DFT results

Formula	Space group	Case	observed	Functional	Remark	Result
tetragonal Sc<sub>5</sub>Ir<sub>4</sub>Pd	P4/mmm	(110)-oriented surface, 8.9 Å slab	-	DFT (LDA)	-	work function φ 3.8 eV
triclinic V<sub>3</sub>Mo<sub>3</sub>Al	P-1	-	-	MACE-MPA-0 (machine-learned potential)	-	bulk modulus K 226 GPa
tetragonal SrRhCoAs<sub>2</sub>	I-4m2	(100)-oriented surface, 7.8 Å slab	-	DFT (r2SCAN)	doubtful: it includes the strain energy of another functional's geometry	γ<sub>surf</sub> 0.9 J m⁻²
triclinic Ag<sub>2</sub>Te<sub>2</sub>S	P-1	-	-	DFT (r2SCAN)	-	density of states within about 0.4 eV of the Fermi energy 0.385 states/eV per atom
tetragonal Ti<sub>2</sub>Mo<sub>2</sub>N<sub>3</sub>	I4/mmm	(100)-oriented surface, 6.3 Å slab	-	DFT-PBEsol	-	work function φ 3.5 eV
Sr3Pt4Al4	I-42m	-	-	HISS	-	density of states within about 0.4 eV of the Fermi energy 0.344 states/eV per atom
Nb<sub>3</sub>W<sub>4</sub>Mo<sub>4</sub>	-	slab model of the (100) surface, ~14 Å thick, indexed on the ordered crystal's axes, outermost W replaced by Al	-	DFT-PBEsol	-	work function φ 4.5 eV
tetragonal Zn<sub>3</sub>Se<sub>2</sub>Te	I-4m2	-	-	MACE-MPA-0 (machine-learned potential)	-	frequency of the lowest Γ-point optical mode (negative values denote imaginary frequencies) 51.00 1/cm
triclinic ZnTe	P-1	-	ZnTe (F-43m): volume = 28.22 Å³/atom (diffraction)	PET-OMAD-S+D3(BJ) (machine-learned potential)	-	volume per atom 32 Å³ per atom
hexagonal La<sub>6</sub>Pt<sub>4</sub>NiAuIn<sub>6</sub>	P-62m	-	-	DFT (r2SCAN)	-	volume per atom 24 Å³ per atom
cubic Cu<sub>5</sub>ZnO<sub>8</sub>	F-43m	Zn<sub>Cu</sub><sup>0</sup> defect (4-fold site), 28 atoms per supercell	-	DFT (r2SCAN)	-	density of states within about 0.4 eV of the Fermi energy 0.272 states/eV per atom; DOS spin polarization near E<sub>F</sub> 57.35 %; total magnetization of the cell 15 μ_B; maximum local spin moment 1.009 μ_B
monoclinic Ti<sub>4</sub>VCrN<sub>6</sub>	C2/m	-	-	DFT-PBEsol	doubtful	density of states within about 0.4 eV of the Fermi energy 0.510 states/eV per atom; DOS spin polarization near E<sub>F</sub> -0.91 %; maximum local spin moment 1.792 μ_B
RhCu5	Cmmm	(100) surface, 7.3 Å film	-	DFT-PBEsol	-	work function φ 4.9 eV
tetragonal Ca<sub>3</sub>Mg<sub>2</sub>Ag	P4/mmm	Mn<sub>Mg</sub> defect, 1 of 8 replaced	-	DFT (r2SCAN)	-	substitutional energy 0.7 eV
trigonal Ag<sub>5</sub>Cu<sub>4</sub>	P31m	(10-10)-oriented surface, 12.4 Å slab	-	r²SCAN+D3(BJ)	-	density of states within about 0.2 eV of the Fermi energy 0.276 states/eV per atom
famatinite (Cu<sub>3</sub>SbS<sub>4</sub>)	-	Te<sub>S</sub> defect, 1 of 16 replaced	-	hybrid DFT (HSE06)	-	density of states within about 0.4 eV of the Fermi energy 0.018 states/eV per atom
Zr<sub>3</sub>NbPd<sub>2</sub>	-	slab model of the (110) surface, film thickness ~10 Å, {110}-oriented with respect to the parent cubic axes, Ni in place of the outermost Pd	-	DFT (r2SCAN)	-	calculated band gap E<sub>g</sub> 0.0 eV
monoclinic ScCr<sub>2</sub>Te<sub>4</sub>	C2/m	(010)-oriented surface, 9.9 Å slab	-	DFT (r2SCAN)	-	average nearest-neighbor distance 2.722 Å; film thickness measured between the outermost atomic centers 8.700 Å; minimum interatomic distance 2.643 Å
hP12-WB<sub>2</sub>	P6<sub>3</sub>/mmc	Ir<sub>W</sub> defect, 1 of 16 replaced	-	vdW-DF-cx	-	density of states within about 0.4 eV of the Fermi energy 0.277 states/eV per atom
tetragonal ordered TiTa<sub>2.5</sub>Nb<sub>0.5</sub>	I4/mmm	-	-	HSE12s	-	density of states within about 0.4 eV of the Fermi energy 1.269 states/eV per atom
hexagonal Zr<sub>4</sub>InGeN<sub>2</sub>	P-6m2	-	-	DFT (r2SCAN)	-	heat of formation -1.3 eV atom⁻¹
hexagonal Y<sub>3</sub>IrNi<sub>2</sub>Al<sub>3</sub>	P-62m	-	-	AM05	-	heat of formation -0.7 eV atom⁻¹
tetragonal Hf<sub>4</sub>Mn	I4/m	-	-	DFT (r2SCAN)	-	heat of formation 0.0 eV atom⁻¹
rhombohedral RuAgF<sub>6</sub>	R-3	Ag<sub>i</sub><sup>0</sup> defect, 32-site supercell, all Δμ = 0 relative to the elemental phases	-	DFT (r2SCAN)	-	E<sub>f</sub> 0.4 eV